First-principles data

CaMg2CdN2I2 [Cmm2]
functional: GLLB-SC
calculated band gap: 2.4 eV

K2S [Fm-3m], (111) surface, 17.2 Å film
functional: HSEsol
calculated band gap: 2.9 eV

ordered SiAs0.5P0.5 [Cm, no. 8]
functional: HSE06@PBE
calculated band gap: 1.2 eV

ZnSnO3, (001) thin film, about 12 Å thick
functional: GGA-PBEsol
calculated band gap: 1.6 eV

AlTaO4 [C2/c, no. 15]
functional: HSE06@PBE
calculated band gap: 5.2 eV

(1 0 0)-oriented MgCdZnO3 surface [Imm2, no. 44], 5.0 Å film
functional: GGA-PBEsol
calculated band gap: 1.1 eV

BAlPSb [R3m, no. 160]
functional: GGA-PBEsol
calculated band gap: 0.6 eV

(0 1 0)-oriented VTaO4 surface [Cmmm, no. 65], 10.0 Å film
functional: GGA-PBEsol
calculated band gap: 0.0 eV

WSSe [Cm]
functional: LDA
calculated band gap: 0.8 eV
measured: WSSe (P3m1): optical gap 1.9 eV (film, 1 layer, 0 K, photoluminescence)

NbBr4 [C2/m, no. 12]
functional: HSE06+D3(BJ)-ATM
calculated band gap: 1.7 eV

(11-20)-oriented Ga3P2As surface [P3m1, no. 156], 3.9 Å film
functional: PBEsol+D3
calculated band gap: 1.7 eV

Zr2TiSnN4Cl4 [Fmm2, no. 42], free-standing 2D crystal, 2 layers
functional: PBE+D3(BJ)
calculated band gap: 1.3 eV

InLiO, (110) film, about 9 Å thick (on the ordered crystal's own axes), with Tl for the outermost In
functional: GGA-PBEsol
calculated band gap: 0.0 eV

HfNiSi [F-43m]
functional: GGA-PBE
calculated band gap: 0.7 eV

beta-cristobalite SiO2 [I-42d]
functional: revPBE+D3(BJ)
calculated band gap: 6.0 eV
measured: SiO2 (amorphous, fused silica): band gap 8.9 eV

Mg3HgSTe3 [P3m1], (11-20) surface, 8.9 Å film
functional: HSE06@PBE
calculated band gap: 2.4 eV